According to DFT-PBEsol, PdRuSc2 (P4/mmm) (remark: without LO-TO splitting) has a top zone-centre optical mode of 325 cm⁻¹.

According to GFN1-xTB (tight binding), In6PAs5 (C222) (remark: without LO-TO splitting) has a top zone-centre optical mode of 326 cm⁻¹.

According to DFT-HSE06, δ-Al3Pd2 (P-3m1) (remark: without LO-TO splitting) has a top zone-centre optical mode of 338 cm⁻¹.

At the DFT-HSE06 level, In2Pt3Sr (P6/mmm) (remark: without LO-TO splitting) shows a top zone-centre optical mode of 211 cm⁻¹.

At the DFT-r2SCAN level, SnZn2S4 (I-4) (remark: without LO-TO splitting) shows a top zone-centre optical mode of 358 cm⁻¹.

At the PET-OMat-S (machine-learned potential) level, AuBaAs (P-6m2) (remark: without LO-TO splitting) shows a top zone-centre optical mode of 129 cm⁻¹.

According to DFT-PBEsol, MgGeN2 (I-42d) (remark: without LO-TO splitting) has a top zone-centre optical mode of 736 cm⁻¹.

According to DFT-PBEsol, Ta2CSn (R-3m) (remark: without LO-TO splitting) has a top zone-centre optical mode of 693 cm⁻¹.

According to DFT-PBEsol, Sr2PtSe (R-3m) (remark: without LO-TO splitting) has a top zone-centre optical mode of 164 cm⁻¹.

According to DFT-HSE06, In2SeI4 (I4/mmm) (remark: without LO-TO splitting) has a top zone-centre optical mode of 133 cm⁻¹.

According to PET-OMat-S (machine-learned potential), PdCoNb (Imm2) (remark: doubtful; without LO-TO splitting) has a top zone-centre optical mode of 215 cm⁻¹.

According to DFT-PBEsol, Rb2Cd2F4BrCl (I4mm) (at 2 GPa) (remark: without LO-TO splitting) has a top zone-centre optical mode of 406 cm⁻¹.

At the DFT-HSE06 level, NiAgAl2 (Fm-3m) (remark: without LO-TO splitting) shows a top zone-centre optical mode of 273 cm⁻¹.

According to DFT-PBEsol, Mg3BN3 (P4/mmm) (strained +2.4% in shear between [110] and [001]) (remark: without LO-TO splitting) has a top zone-centre optical mode of 1740 cm⁻¹.

At the DFT-PBEsol level, SiGe9 (I-4m2) (+1.6% uniaxial strain along [110]) (remark: without LO-TO splitting) shows a top zone-centre optical mode of 384 cm⁻¹.

At the rVV10 level, CdSbSe3 (R-3) (remark: without LO-TO splitting) shows a top zone-centre optical mode of 228 cm⁻¹.

At the SevenNet-0 (machine-learned potential) level, ZrC (P6/mmm) (remark: without LO-TO splitting) shows a top zone-centre optical mode of 780 cm⁻¹.

According to GAM, In3AlAs2Sb2 (Pmm2) (+3% uniaxial strain along [010]) (remark: without LO-TO splitting) has a top zone-centre optical mode of 292 cm⁻¹.

At the HSE12s+SOC level, L10 PtV (remark: without LO-TO splitting) shows a top zone-centre optical mode of 250 cm⁻¹.

At the DFT-HSE06 level, WMoIrCo (Pmmm) (+1.2% biaxial strain in the (001) plane) (remark: without LO-TO splitting) shows a top zone-centre optical mode of 228 cm⁻¹.

According to DFT-r2SCAN, Hf2Ge (I4/mcm) (strained +4.5% in shear between [001] and [110]) (remark: without LO-TO splitting) has a top zone-centre optical mode of 253 cm⁻¹.

At the DFT-PBEsol level, AlGaP2 (R3m) (remark: without LO-TO splitting) shows a top zone-centre optical mode of 437 cm⁻¹.

According to r2SCAN+D3(BJ), alpha-nitrogen (N) (at 3 GPa) (remark: without LO-TO splitting) has a top zone-centre optical mode of 2429 cm⁻¹. When N2 (Pa-3) at ambient pressure is measured, the highest zone-centre phonon is 2328 cm⁻¹ (Raman).

At the BEEF-vdW level, V4CN (P-3m1) (remark: without LO-TO splitting) shows a top zone-centre optical mode of 681 cm⁻¹.